First-principles data

Ag2CdSiSe3S (space group Cm) | G0W0 with the Wannier-Mott model (from r2SCAN) (remark: estimated for the indirect exciton, with the direct one at 1.74 eV, and with the binding by the Wannier-Mott model) | theoretical G0W0+BSE optical gap 1.63 eV
Sr3GeO5 (space group I4cm, tetragonal) | G0W0 with the Bethe-Salpeter equation (from r2SCAN) | theoretical G0W0+BSE optical gap 5.02 eV | G0W0-BSE energy of the first direct exciton 5.03 eV | theoretical exciton binding energy included in the optical gap 0.37 eV
Ba3SrO4 (space group Pm-3m, cubic) | G0W0 with the Bethe-Salpeter equation (from r2SCAN) | theoretical G0W0+BSE optical gap 3.65 eV | G0W0-BSE energy of the first direct exciton 3.65 eV | theoretical exciton binding energy included in the optical gap 0.40 eV
Ag(SO2)(AsF6) (space group P21/c, monoclinic) | G0W0 with the Bethe-Salpeter equation (from r2SCAN) | theoretical G0W0+BSE optical gap 3.62 eV | G0W0-BSE energy of the first direct exciton 3.62 eV | theoretical exciton binding energy included in the optical gap 2.87 eV
brownmillerite-type Sr2In2O5 | G0W0 with the Bethe-Salpeter equation (from r2SCAN) | theoretical G0W0+BSE optical gap 2.61 eV | G0W0-BSE energy of the first direct exciton 2.61 eV | theoretical exciton binding energy included in the optical gap 0.23 eV
Ca7Hf12SnO32 (space group Cm, monoclinic) | G0W0 with the Bethe-Salpeter equation (from r2SCAN) | theoretical G0W0+BSE optical gap 4.26 eV | theoretical exciton binding energy included in the optical gap 0.68 eV
LuYO2(O2) (space group Cm, monoclinic) | G0W0 with the Bethe-Salpeter equation (from r2SCAN) (remark: estimated for the indirect exciton, with the direct one at 4.92 eV) | theoretical G0W0+BSE optical gap 4.76 eV
Sc4In2O9 (space group P-3c1) | G0W0 with the Bethe-Salpeter equation (from r2SCAN) | theoretical G0W0+BSE optical gap 5.54 eV | G0W0-BSE energy of the first direct exciton 5.54 eV | theoretical exciton binding energy included in the optical gap 0.31 eV
HgCd2O3 (space group R-3m, rhombohedral) | G0W0 with the Wannier-Mott model (from r2SCAN) (remark: estimated for the indirect exciton, with the direct one at 1.37 eV, and with the binding by the Wannier-Mott model) | theoretical G0W0+BSE optical gap 1.21 eV
Y3ScO6 (space group Ia-3, cubic) | G0W0 with the Bethe-Salpeter equation (from r2SCAN) | theoretical G0W0+BSE optical gap 5.42 eV | G0W0-BSE energy of the first direct exciton 5.42 eV | theoretical exciton binding energy included in the optical gap 0.49 eV
Y3AlSe6 (space group Cmc21, orthorhombic) | G0W0 with the Wannier-Mott model (from r2SCAN) (remark: with the binding by the Wannier-Mott model) | theoretical G0W0+BSE optical gap 3.08 eV | G0W0-BSE energy of the first direct exciton 3.08 eV
Mo2SeS3 (space group P3m1, trigonal) | G0W0 with the Bethe-Salpeter equation (from r2SCAN) (remark: estimated for the indirect exciton, with the direct one at 1.47 eV) | theoretical G0W0+BSE optical gap 1.03 eV [experiment: Mo2SeS3 (alloy, P63/mmc): optical gap 1.79 eV (1 layer, photoluminescence)]
BaCdO2 (space group Pnma, orthorhombic) | G0W0 with the Wannier-Mott model (from r2SCAN) (remark: with the binding by the Wannier-Mott model) | theoretical G0W0+BSE optical gap 2.31 eV | G0W0-BSE energy of the first direct exciton 2.41 eV
Mg5ZnO6 (space group C2/m) | G0W0 with the Bethe-Salpeter equation (from r2SCAN) (remark: estimated for the indirect exciton, with the direct one at 6.57 eV) | theoretical G0W0+BSE optical gap 6.13 eV
Li5TaO5 (space group C2/m, monoclinic) | G0W0 with the Bethe-Salpeter equation (from r2SCAN) (remark: estimated for the indirect exciton, with the direct one at 5.41 eV) | theoretical G0W0+BSE optical gap 5.19 eV
MgCdO2 (space group R-3m, rhombohedral) | G0W0 with the Bethe-Salpeter equation (from r2SCAN) (remark: estimated for the indirect exciton, with the direct one at 3.70 eV) | theoretical G0W0+BSE optical gap 3.16 eV
SrBi2O4 (space group C2/m, monoclinic) | G0W0 with the Bethe-Salpeter equation (from r2SCAN) (remark: estimated for the indirect exciton, with the direct one at 3.94 eV) | theoretical G0W0+BSE optical gap 3.83 eV
Sr24SnGe7O40 (space group Imm2, orthorhombic) | G0W0 with the Bethe-Salpeter equation (from r2SCAN) | theoretical G0W0+BSE optical gap 4.43 eV | theoretical exciton binding energy included in the optical gap 0.56 eV
Mg8Cd3SnS12 (space group P1, triclinic) | G0W0 with the Bethe-Salpeter equation (from r2SCAN) (remark: estimated for the indirect exciton, with the direct one at 2.59 eV) | theoretical G0W0+BSE optical gap 2.24 eV
Ge(TeO3)2 (space group P21/c, monoclinic) | G0W0 with the Bethe-Salpeter equation (from r2SCAN) | theoretical G0W0+BSE optical gap 5.39 eV | G0W0-BSE energy of the first direct exciton 5.43 eV | theoretical exciton binding energy included in the optical gap 0.89 eV
Ca2Sn3O8 (space group C2/m, monoclinic) | G0W0 with the Bethe-Salpeter equation (from r2SCAN) (remark: estimated for the indirect exciton, with the direct one at 4.85 eV) | theoretical G0W0+BSE optical gap 4.55 eV
NaSi (space group C2/c) | G0W0 with the Wannier-Mott model (from r2SCAN) (remark: estimated for the indirect exciton, with the direct one at 2.08 eV, and with the binding by the Wannier-Mott model) | theoretical G0W0+BSE optical gap 2.00 eV
tetradymite-type Sb2Te2Se (space group R-3m, rhombohedral) | G0W0 with the Wannier-Mott model (from r2SCAN) (remark: with the binding by the Wannier-Mott model) | theoretical G0W0+BSE optical gap 0.38 eV | G0W0-BSE energy of the first direct exciton 0.38 eV [experiment: band gap 0.34 eV (296 K, optical transmission)]
Ba2NF (space group R-3m, rhombohedral) | G0W0 with the Bethe-Salpeter equation (from r2SCAN) | theoretical G0W0+BSE optical gap 1.81 eV | G0W0-BSE energy of the first direct exciton 1.81 eV | theoretical exciton binding energy included in the optical gap 0.34 eV